intermetallic Zr2Cu (I4/mmm) by DFT-r2SCAN -> enthalpy of formation -0.13 eV per atom [measured: formation enthalpy = -32.85 kJ/mol (high-temperature calorimetry)]
Ti2Ge (titanium germanide) (P-62m) by DFT-r2SCAN -> enthalpy of formation -0.67 eV per atom
AlB2-type uranium diboride by DFT-r2SCAN -> enthalpy of formation -0.60 eV per atom [measured: formation enthalpy = -39.3 kcal/mol (298 K)]
intermetallic V5NiRu6 (Immm) by DFT-r2SCAN -> enthalpy of formation -0.27 eV per atom
intermetallic Mg4Zn5 (I4/mmm) by DFT-r2SCAN -> enthalpy of formation -0.03 eV per atom
Gd3Os4Ge13 (Pm-3n) by DFT-r2SCAN -> enthalpy of formation -0.31 eV per atom
intermetallic La4Ni3Rh (Pmm2) by DFT-r2SCAN -> enthalpy of formation -0.40 eV per atom
RbTmTe4 (rubidium thulium telluride) (P4/nbm) by r²SCAN+rVV10 -> enthalpy of formation -1.08 eV per atom
CoIr2 (P-62m) by DFT-r2SCAN -> enthalpy of formation 0.09 eV per atom
NaCuSe (sodium copper selenide) (P4/nmm) by DFT-r2SCAN -> enthalpy of formation -0.72 eV per atom
intermetallic Mg2Ag5Ga2 (C2/c) by DFT-r2SCAN -> enthalpy of formation -0.07 eV per atom
Rb3Sr2PaTe6 (rubidium strontium protactinium telluride) (C2/m) by r²SCAN+rVV10 -> enthalpy of formation -1.52 eV per atom